Computed values

In2TeSe [R3m] was studied in HSE06@PBE (remark: doubtful: the gap is so narrow that the bands may be crossed or inverted), where its theoretical energy gap equals 0.1 eV. Measurements on BN (hexagonal (layered), P63/mmc) find a smallest direct gap of 6.42 eV (film, 300 K, photocurrent excitation spectroscopy). Within vdW-DF-cx, boron nitride [P-6m2] (+2.25% shear strain between [1-100] and [0001]) is found to have a theoretical minimum direct band gap of 4.202 eV.